DFT results

formula  symmetry  case  method  mean atomic volume [Å^3/atom]  expt.
V3MoNi8  C2/m  -  PBEsol  11.2  -
CrMnO4  P2_1/m, No. 11  uniaxial strain ∥ [001]: -1.6%  PBEsol  10.1  unstrained CrMnO4 (Cmcm): volume = 12.84 Å³/atom (298 K, diffraction)
galena (lead sulfide)  -  -  LDA  24.9  volume = 26.15 Å³/atom (diffraction)
TiSiO4 (titanium orthosilicate)  F-43m, No. 216  -  PBEsol  20.8  -
BaCl3Li  Pm-3m, No. 221  -  PBE+D4  22.9  -
CGe3Si3Sn  Pm, No. 6  biaxial ε∥ = +1%, (001) plane  PET-OMat-S (machine-learned potential)  20.5  -
Cl3Mg3N  Pm-3m, No. 221  -  PET-OMat-S (machine-learned potential)  17.1  -
PtS2  P-3m1  -  rVV10  19.1  volume = 18.26 Å³/atom (diffraction)
Cs2HF  R-3m  -1.2% uniaxial strain along [0001]  PBE  30.5  -
AlB2-type yttrium diboride  -  -  PBEsol  11.8  volume = 12.12 Å³/atom (diffraction)
SiC (silicon carbide)  P6_3/mmc, No. 194  -  PBE  8.5  SiC (R3m): volume = 10.35 Å³/atom (diffraction)
CdZn4Se5  I-4m2  -  PBE+D3(BJ)  24.3  -
SnBi4Te7  P-3m1  -0.75% biaxial strain in the (0001) plane  LDA  32.4  -
Al2NbO6Sr  P-3m1, No. 164  -  PBE  12.0  -
hcp tantalum  -  -  PBEsol  18.1  Ta (P-421m): volume = 18.41 Å³/atom (diffraction)
BaHfO2S  P4/mmm, No. 123  -  SevenNet-0 (machine-learned potential)  18.2  -
HfO4Ti  F-43m, No. 216  biaxial ε∥ = +1%, (001) plane  PBEsol+D3(BJ)+SOC  26.8  -
InGa5Al2Se8  P3m1  +1.5% biaxial strain in the (0001) plane  PBE+D3(BJ)  25.7  -
FeHfO6Sr2  Fm-3m, No. 225  ferromagnetic  PBE  12.4  -
Ag (silver)  -  -  PBEsol+SOC  16.6  volume = 17.05 Å³/atom (293 K, diffraction)
AsLa2O2  I4/mmm, No. 139  -  SevenNet-l3i5 (machine-learned potential)  21.1  -
hcp Cu  P63/mmc  +2.4% biaxial strain in the (11-20) plane  PBEsol  11.7  unstrained Cu (Fm-3m): volume = 11.81 Å³/atom (diffraction)
MoS2Te2Ti  P-6m2, No. 187  biaxial ε∥ = +1%, (0001) plane  rev-vdW-DF2  21.7  -
CdZnTe2  P3m1  -  Stillinger-Weber (force field)  31.0  -
ReTe2 (rhenium ditelluride)  P6_3/mmc, No. 194  -  rev-vdW-DF2  26.1  -
zinc-blende lead telluride  F-43m, No. 216  -  SevenNet-l3i5 (machine-learned potential)  48.7  PbTe (Fm-3m): volume = 33.60 Å³/atom (diffraction)
LiSb3Se8  P2_1/c, No. 14  under 3 GPa  PET-OMat-S (machine-learned potential)  25.1  -
BaSnO3  Pm-3m  at 8 GPa  rigid-ion Morse (force field)  13.4  BaSnO3 (Pm-3m) at ambient pressure: volume = 13.87 Å³/atom (diffraction)
Al2As2BiIn2Sb  Pmm2, No. 25  -  PET-OMat-S (machine-learned potential)  30.4  -
InH2F  P4/mmm  +0.75% uniaxial strain along [001]  PET-OMat-S (machine-learned potential)  15.7  -
rutile titanium dioxide  P4_2/mnm, No. 136  uniaxial strain ∥ [001]: -2.4%  r2SCAN  10.3  unstrained TiO2 (P42/mnm): volume = 10.39 Å³/atom (300 K, diffraction)
B5N2P3  R3m, No. 160  -  PBEsol  9.3  -